Simulation summary

At the r2SCAN+U level, ErNi2ScO5 (P21/c, #14) (remark: 4f levels left out) shows a calculated E$_g$ (direct) of 3.72 eV.
According to HSE06 hybrid DFT, tetragonal Lu$_2$BeO$_4$ (I4/mmm) has a calculated E$_g$ (direct) of 3.56 eV.
At the HSE06 hybrid DFT level, MnHfN2 (P3m1) shows a calculated E$_g$ (direct) of 2.49 eV.
According to HSE06 hybrid DFT, orthorhombic AuPO$_3$ (Pnna) has a calculated E$_g$ (direct) of 3.01 eV and a calculated band gap with SOC of 2.89 eV.
According to HSE06 hybrid DFT, triclinic K$_4$PbO$_4$ (P$\bar{1}$) has a calculated E$_g$ (direct) of 3.23 eV and a calculated band gap with SOC of 3.24 eV.
According to r2SCAN+U, CoAlO3 (C2/m) (no spin) has a calculated E$_g$ (direct) of 3.07 eV.
According to HSE06 hybrid DFT, monoclinic Na$_{11}$BiSn$_4$O$_{16}$ (P2) has a calculated E$_g$ (direct) of 1.80 eV and a calculated band gap with SOC of 1.73 eV.
At the r2SCAN meta-GGA level, cubic Mg$_3$In$_2$Si$_3$O$_{12}$ (Ia$\bar{3}$d) shows a calculated E$_g$ (direct) of 4.32 eV.
According to HSE06+D3, In2Ge3Sb2 (Pc) has a calculated E$_g$ (direct) of 0.72 eV and a ρ of 5.77 g/cc.
According to r2SCAN meta-GGA, tetragonal Rb$_2$K$_2$ZrPo$_4$ (P$\bar{4}$) has a calculated E$_g$ (direct) of 2.14 eV.
At the HSE06 hybrid DFT level, Sc2CS (R-3m) shows a calculated E$_g$ (direct) of 1.08 eV.
At the HSE06 hybrid DFT level, cubic CdTe (Pm$\bar{3}$n) shows a calculated E$_g$ (direct) of 1.53 eV and a calculated band gap with SOC of 1.35 eV. In experiments on CdTe (F-43m), the band gap is 1.51 eV (single crystal, 300 K, optical absorption). In experiments on CdTe (phase not stated), the band gap is 1.44 eV (298 K, one of two phases listed, phase not identified).
At the HSE06 hybrid DFT level, monoclinic Tc(NH$_3$)$_2$O(OH)$_2$ (C2) shows a calculated E$_g$ (direct) of 2.60 eV.
According to r2SCAN+rVV10, Hf2TiN4 (Pnma) has a calculated E$_g$ (direct) of 0.09 eV.
According to HSEsol, orthorhombic KNa$_2$Sb (Pmmn) has a calculated E$_g$ (direct) of 0.86 eV, a calculated band gap with SOC of 0.74 eV, a ρ of 2.57 g/cc and a ΔE vs. competing phases of 29 meV per atom. Experiment gives KNa2Sb (Fm-3m) a band gap of 1.0 eV. Experiment gives KNa2Sb (cubic, Fm-3m) a band gap of 1.0 eV (p-type photocathode).
According to HSE06 hybrid DFT, tetragonal AgSbS$_2$ (P4$_1$22) has a calculated E$_g$ (direct) of 0.92 eV. Experiment gives AgSbS2 (miargyrite, monoclinic, Cc) a band gap of 1.72 eV (powder, diffuse reflectance spectroscopy).